Simulation summary

## spinel CdCr2S4
vdW-DF2 results
atomic volume: 21.1 Å³ per atom
measured: volume 19.05 Å³/atom (diffraction)

## zincite (ZnO)
r2SCAN results
atomic volume: 11.8 Å³ per atom
measured: volume 11.90 Å³/atom (293 K, diffraction)

## CdI2-type MgI2
LAK results
atomic volume: 36.1 Å³ per atom
measured: volume 34.18 Å³/atom (150 K, diffraction)

## TlCl (Pm-3m)
LDA results
atomic volume: 25.2 Å³ per atom
measured: volume 29.68 Å³/atom (diffraction)

## rocksalt ThN
optB86b-vdW results
atomic volume: 17.1 Å³ per atom
measured: volume 17.01 Å³/atom (diffraction)

## Pb4V2O4(Se2O5)(SeO3)4 (Fdd2, No. 43)
PBE results
atomic volume: 16.6 Å³ per atom
measured: volume 15.07 Å³/atom (296 K, diffraction)

## ZB InP
vdW-DF2 results
atomic volume: 28.5 Å³ per atom
measured: volume 25.41 Å³/atom (diffraction)

## 2H-WSe2 (P63/mmc)
revPBE results
remark: it relaxed far from the starting structure
atomic volume: 31.0 Å³ per atom
measured: volume 20.15 Å³/atom (diffraction)